Simulation summary

Within GGA-PBEsol, trigonal CdZnTe₂ (space group P3m1, No. 156) (at 1.5 GPa) is found to have a ΔV/V of -3.064 %.
tetragonal potassium tetrafluorogallate (space group I-4m2, No. 119) was studied in DFT-LDA (remark: doubtful), where its lowest optical phonon frequency at Γ (imaginary shown as negative) equals 38.15 cm⁻¹.
Within GGA-PBEsol, orthorhombic Hf₃ZrO₈ (space group Amm2, No. 38) (uniaxial strain ε = +1% along [001]) is found to have a computed lowest direct bandgap of 4.464 eV.
In experiments on unstrained ZrO2 (monoclinic, P21/c), the smallest direct gap is 5.3 eV (electron energy loss spectroscopy). Within HSE06@PBE, monoclinic ZrO2 (space group P21/c) (+1.6% biaxial strain in the (100) plane) is found to have a computed lowest direct bandgap of 5.629 eV.